Simulation summary

## BaPb₂O₅ (space group #15)
hybrid DFT (HSE06) results
calculated direct gap Eg^dir: 1.88 eV

## K₂ZnH₄ (space group #70)
hybrid DFT (HSE06) results
calculated direct gap Eg^dir: 4.70 eV

## AgMg₂InTe₄ (space group #11)
hybrid DFT (HSE06) results
calculated direct gap Eg^dir: 1.15 eV

## double perovskite Ba₂SmSbO₆
hybrid DFT (HSE06) results
remark: 4f levels left out
calculated direct gap Eg^dir: 5.93 eV

## BiSb₃O₄F₁₂ (space group #1)
HSE06+D3 results
calculated direct gap Eg^dir: 3.50 eV
volumetric mass density: 5.14 g/cm³
formation energy with respect to competing phases: 154 meV per atom

## SrAlSiN₃ (space group #9)
hybrid DFT (HSE06) results
calculated direct gap Eg^dir: 4.74 eV

## AlSbO₃ (space group #148)
HSE06+D3 results
calculated direct gap Eg^dir: 4.67 eV
volumetric mass density: 4.91 g/cm³

## BaPbO₂ (space group #57)
hybrid DFT (HSE06) results
calculated direct gap Eg^dir: 3.28 eV

## RbSnTeCl (space group #31)
hybrid DFT (HSE06) results
calculated direct gap Eg^dir: 1.08 eV
volumetric mass density: 4.26 g/cm³
formation energy with respect to competing phases: 27 meV per atom

## CdI (space group #139)
hybrid DFT (HSE06) results
calculated direct gap Eg^dir: 1.23 eV

## TlSmSe2 (space group R-3m)
hybrid DFT (HSE06) results
remark: 4f levels left out
calculated direct gap Eg^dir: 2.46 eV
calculated SOC-corrected band gap: 1.64 eV

## K₂SnTeO₆ (space group #146)
hybrid DFT (HSE06) results
calculated direct gap Eg^dir: 4.51 eV

## ZnSO₄ (space group #82)
hybrid DFT (HSE06) results
calculated direct gap Eg^dir: 7.23 eV

## ZrIrSb (space group #216)
hybrid DFT (HSE06) results
calculated direct gap Eg^dir: 2.52 eV
measured: smallest direct gap = 1.9 eV (powder, diffuse reflectance)

## ilmenite AgSbO₃ (space group #148)
hybrid DFT (HSE06) results
calculated direct gap Eg^dir: 1.85 eV
measured: AgSbO3 (Fd-3m): optical gap = 2.3 eV (at room temperature, by spectroscopic ellipsometry, on a polished pressed pellet)

## perovskite KMgH₃
hybrid DFT (HSE06) results
calculated direct gap Eg^dir: 5.85 eV

## NiTi₂S₄ (space group #12)
hybrid DFT (HSE06) results
calculated direct gap Eg^dir: 0.56 eV

## defect chalcopyrite HgGa₂Te₄
hybrid DFT (HSE06) results
calculated direct gap Eg^dir: 1.53 eV

## RbSbF6 (space group R-3)
hybrid DFT (HSE06) results
calculated direct gap Eg^dir: 7.78 eV

## CsAlS₂ (space group #15)
hybrid DFT (HSE06) results
calculated direct gap Eg^dir: 4.69 eV

## ErTa₃S₆ (space group #182)
hybrid DFT (HSE06) results
remark: 4f levels left out
calculated direct gap Eg^dir: 1.54 eV

## SrCeTa₂O₈ (space group #5)
hybrid DFT (HSE06) results
calculated direct gap Eg^dir: 3.16 eV

## K2PO4 (space group C2/m)
hybrid DFT (HSE06) results
calculated direct gap Eg^dir: 5.98 eV

## alpha-UOF₄
hybrid DFT (HSE06) results
calculated direct gap Eg^dir: 4.71 eV